First-principles data

| Compound | Symmetry | System | measured | Method | Remark | Result |
|---|---|---|---|---|---|---|
| Mg2ZnHg3O6 | C2/m, no. 12 | - | - | DFT-r2SCAN | - | polycrystalline transverse sound velocity 1.771 km/s; Debye temperature from elastic wave velocities 251.1 K |
| NiAlAsSe | R3m | on the lattice of ZnAlAsSe | - | PBEsol+DMFT | - | maximum dynamically screened moment of a d shell in the paramagnetic state 0.426 μ_B; largest instantaneous d-shell magnetic moment 1.102 μ_B; quasi-particle mass in units of the bare band mass 1.650 |
| ZrCr6Ge6 | P6/mmm, no. 191 | - | - | DFT-r2SCAN | - | density of states within about 0.4 eV of the Fermi energy 0.733 states/eV per atom |
| C5H4O3 | P21/c | at 2 GPa | - | DD-PBE0 | - | calculated direct band gap 6.139 eV |
| In5AlN4P2 | R3, no. 146 | - | - | revTPSS | doubtful: it includes the strain energy of another functional's geometry | formation enthalpy 0.01 eV atom⁻¹ |
| Ba3CoC4 | C2/m, no. 12 | - | - | DFT-HSE06 | - | calculated energy band gap 0.00 eV |
| Co6SiGe3 | Cm, no. 8 | -1.2% axial strain in the [001] direction | - | DFT-PBEsol | - | density of states within about 0.2 eV of the Fermi energy 0.449 states/eV per atom; strain energy Es 1.346 meV/atom; longitudinal stress in uniaxial tension (+) or compression (−) -2.949 GPa |
| Ag2B2S3Se | P1, no. 1 | P1 ordering, 40% unlike pairs | - | DFT-PBEsol | - | volume 16.3 Å3/atom |
| SrRhCoSnSi | Imm2 | - | - | DFT-PBEsol | - | formation enthalpy -0.58 eV atom⁻¹ |
| PuSb (plutonium monoantimonide) | P4/mmm, no. 123 | - | PuSb (Fm-3m): formation enthalpy -150 kJ/mol (298 K) | DFT-r2SCAN | - | formation enthalpy -0.92 eV atom⁻¹ |
| Rb3KBe2Pb2 | Pm | - | - | DFT-PBEsol | - | calculated direct band gap 0.419 eV |
| In3Al2P3As2 | R3m, no. 160 | at a pressure of 4 GPa | - | DFT-PBEsol | - | volume 23.1 Å3/atom |
| Pt4PdNi5 | P4/mmm, no. 123 | - | - | PET-OMat-S (machine-learned potential) | without LO-TO splitting | highest phonon wavenumber at q = 0 (without LO–TO splitting) 236 1/cm |
| ZrNbRu2Co2 | Imm2, no. 44 | - | - | DFT-HSE06 | - | density of states within about 0.2 eV of the Fermi energy 0.835 states/eV per atom |
| C10H11NTe | P-1, no. 2 | at a pressure of 4 GPa | - | r2SCAN+D4+SOC | doubtful | effective mass of electrons 2.38 m_e |
| Ta3SBr7 | Cm, no. 8 | uniaxial [010] strain of +3%, laterally clamped | - | rev-vdW-DF2 | - | R at 589 nm 24.31 %; refractive index n (λ = 589 nm) 2.911; k at 589 nm 0.296; refractive index n (λ = 193 nm) 2.497; k at 193 nm 1.718 |
| La2NiZnO6 | C2/m | - | - | vdW-DF3-opt2 | - | volume 11.6 Å3/atom |
| In2B2NAs3 | Amm2 | - | - | DFT-r2SCAN | - | formation enthalpy 0.18 eV atom⁻¹ |
| Pd2NiSb4 | R-3m | - | - | rev-vdW-DF2 | doubtful: it includes the strain energy of another functional's geometry | formation enthalpy -0.23 eV atom⁻¹ |
| Sc3CdIr4Rh4Al4 | P-43m | - | - | DFT-r2SCAN | - | volume 14.9 Å3/atom |
| ScTe (scandium monotelluride) | P6_3/mmc, no. 194 | (10-10) in-plane biaxial strain of +1.5% | unstrained ScTe (P63/mmc): volume 24.71 Å³/atom (293 K, diffraction) | MACE-MPA-0 (machine-learned potential) | - | volume 25.8 Å3/atom |
| C2N4O4Te3 | C2/c, no. 15 | - | - | DFT-r2SCAN | - | calculated energy band gap 0.86 eV |
| LaY3Ag4O4 | I4mm, no. 107 | (100) in-plane biaxial strain of +1% | - | MACE-MPA-0 (machine-learned potential) | - | volume 19.7 Å3/atom |
| CdSnO3 (cadmium metastannate) | R-3c, no. 167 | (0001) in-plane biaxial strain of +1% | unstrained CdSnO3 (Pnma): band gap 3.0 eV (powder) | PBEsol+D3(BJ) | - | calculated direct band gap 0.671 eV |
| Y2Sc2InN5 | C2 | - | - | WC | - | orientationally averaged effective hole mass (harmonic average) 0.441 m_e |
| Al3Te2Se2 | C2/m, no. 12 | - | - | DFT-r2SCAN | - | K0 50 GPa |
| CrZr2NbN4 | I-4m2, no. 119 | antiferromagnetic order between adjacent (110) planes | - | DFT-HSE06 | - | calculated energy band gap 0.00 eV |
| Pd3Se4 | Fd-3m | - | - | PET-OMat-S (machine-learned potential) | without LO-TO splitting | highest phonon wavenumber at q = 0 (without LO–TO splitting) 222 1/cm |
| magnesium metasilicate ilmenite | - | (11-20) in-plane biaxial strain of +3% | unstrained MgSiO3 (R-3): volume 8.75 Å³/atom (diffraction) | DFT-HSE06 | - | volume 9.1 Å3/atom |
| V10Si6C | P-31m, no. 162 | - | - | PET-MAD-S 1.6 (machine-learned potential) | - | formation enthalpy -0.67 eV atom⁻¹ |
| Hf2PdAs4 | P-4m2, no. 115 | [110]–[001] shear strain: +2.25% | - | sX-LDA | - | calculated energy band gap 0.00 eV |
| ZrNbC | P-3m1 | at 10 GPa | - | DFT-PBEsol | - | density of states within about 0.4 eV of the Fermi energy 0.707 states/eV per atom |